Experiment gives MgS (Fm-3m) at ambient pressure a volume of 17.61 Å³/atom (diffraction). We ran r2SCAN meta-GGA on MgS (P6_3mc, no. 186) (at 10 gigapascals) and found that its V/N is 19.9 Å3/atom.
We ran PET-OMat-S (machine-learned potential) on Mg2CuIn (Cmmm) (remark: without LO-TO splitting) and found that its ω_max(Γ) is 305 cm⁻¹.
When Cd6S3Se2Te (C2/m, no. 12) is calculated with DFT-LDA (remark: doubtful: it includes the strain energy of another functional's geometry), the heat of formation is -0.45 eV per atom.
In the lab, HgS (F-43m) shows a highest zone-centre phonon of 177 cm⁻¹ (film, optical spectra). When β-HgS (F-43m, no. 216) ((001) in-plane biaxial strain of +2%) is calculated with r2SCAN meta-GGA (remark: without LO-TO splitting), the ω_max(Γ) is 160 cm⁻¹.